Computed values

| compound | space group | case | theory | remark | isotropic aggregate V<sub>P</sub> [km s⁻¹] | aggregate shear-wave velocity V<sub>S</sub> [km s⁻¹] | Debye temperature (elastic) [K] | lab value |
|---|---|---|---|---|---|---|---|---|
| TiOS | P2<sub>1</sub>3, cubic | - | PET-OMAD-S (machine-learned potential) | - | 7.391 | 3.671 | 523.1 | - |
| Nowotny–Juza ZnLiP | - | - | PET-OMAD-S (machine-learned potential) | - | 6.106 | 3.792 | 502.4 | - |
| LiAg2Si | Fm-3m | - | PET-OMAD-S (machine-learned potential) | - | 4.298 | 2.130 | 290.8 | - |
| alpha-AlLiO<sub>2</sub> | R-3m, rhombohedral | shear strain of +1.12% between the [0001] and [1-100] directions | DFT-PBEsol | - | 9.252 | 5.621 | 922.0 | unstrained AlLiO2 (phase not stated): Debye temperature = 676 K (calorimetric, low-temperature heat capacity) |
| antifluorite Mg2Sn | Fm-3m | - | DFT-PBEsol | doubtful: differences from other cells or methods may come from unequal k-meshes, smearings or other settings | 4.785 | 2.830 | 316.9 | Debye temperature = 240 K |
| Zr<sub>2</sub>CN | P4/mmm, tetragonal | - | DFT-PBEsol | - | 8.370 | 5.054 | 721.2 | - |
| magnesium bismuth arsenide Mg<sub>6</sub>BiAs<sub>3</sub> | Cm, monoclinic | - | DFT-PBEsol | - | 4.216 | 2.171 | 255.4 | - |
| hafnium titanium boride Hf<sub>2</sub>TiB<sub>6</sub> | R-3m, rhombohedral | - | DFT-PBEsol | - | 8.066 | 5.243 | 813.1 | - |
| δ-NbN | - | - | DFT-PBEsol | - | 7.830 | 4.022 | 612.6 | Debye temperature = 363 K (calorimetric, heat capacity); NbN (hexagonal epsilon-NbN, P63/mmc): longitudinal speed of sound = 8.77 km/s (ceramic, 300 K, ultrasonic interferometry), transverse speed of sound = 4.91 km/s (ceramic, 300 K, ultrasonic interferometry) |
| InSb-I | - | - | PET-OMAD-S (machine-learned potential) | - | 3.751 | 2.032 | 207.2 | longitudinal speed of sound = 3.66 km/s (298 K), transverse speed of sound = 1.91 km/s (293 K), Debye temperature = 202 K |
| face-centered cubic Pd | - | under 2 GPa | PET-OMAD-S (machine-learned potential) | - | 4.619 | 1.697 | 235.7 | Pd (Fm-3m) at ambient pressure: Debye temperature = 275 K; Pd (fcc, Fm-3m) at ambient pressure: longitudinal speed of sound = 4540 m/s (293 K), transverse speed of sound = 1900 m/s |
| intermetallic OsAl<sub>2</sub> | I4/mmm, tetragonal | ε<sub>biax</sub> = +0.5% in the (110) plane | DFT-PBEsol | - | 6.321 | 3.881 | 530.9 | - |